DFT results

Y₂CuTe₄ (yttrium copper telluride) [Fd3̄m]
functional: r2SCAN meta-GGA
magnetization M: 0.00 μB per atom

Cu₄MgO₅ (copper magnesium oxide) [I4/m]
functional: HSE06 hybrid DFT
calculated bandgap energy: 3.03 eV

MgTa₂O₆ (magnesium tantalum oxide) [C2/m], NSP calculation
functional: r2SCAN meta-GGA
calculated Eg^dir: 2.73 eV
experiment: MgTa2O6 (P42/mnm): optical gap 4.28 eV (at an unstated temperature, from the absorption edge in transmission, on a single crystal)

BeInAl₂SiN₅ [Cc], (132) slab
functional: r2SCAN meta-GGA
surface energy σ: 2.16 J/m2